DFT results

[LAK] (001) diamond cubic Si surface, d_slab = 9.6 Å, hydrogen termination: electron affinity (EA) = 3.51 eV
[PBE] Al₃GaAs₄ [P4̄m2], point defect Ni_Ga, on 1 of 4 sublattice sites (remark: doubtful: the moment doesn't fit the electron count, so bands are partly filled on this k-mesh): calculated maximum bandgap in the neighbourhood of the Fermi energy = 0.693 eV, calculated E_gap (HOMO-LUMO) = 0.000 eV [observed: undoped Ga0.25Al0.75As (alloy, F-43m): band gap 2.0 eV (300 K, indirect, Schottky barrier photoresponse)]
[PBEsol] Ba2YNbO6, (110) film, about 9 Å thick, with Te for the outermost O: electron work function = 4.17 eV
[r²SCAN] (100) CuNaSe surface [P4/nmm], film 6.0 angstroms in thickness: mean nearest-neighbor separation = 2.546 Å, film thickness (nucleus to nucleus) = 4.472 Å, min. internuclear distance = 2.394 Å
[PBEsol] D022 Ga₃Ta: cell volume per atom = 15.6 Å3/atom [observed: volume 16.05 Å³/atom (diffraction)]
[PBE+D3(BJ)] TiS₂ [P3̄m1]: electronic density of states near the Fermi level (within about 0.2 eV) = 0.180 states/eV per atom, average Fermi velocity = 3.354 10⁵ m/s
[r²SCAN+rVV10] β-GaS [P6₃/mmc], two-dimensional (2D) nanosheet, 3-layer stack: hole conductivity effective mass (directional harmonic mean) = 4.243 m_0
[TPSS] Na2BaNBr [P4/mmm]: electronic density of states near the Fermi level (within about 0.4 eV) = 0.231 states/eV per atom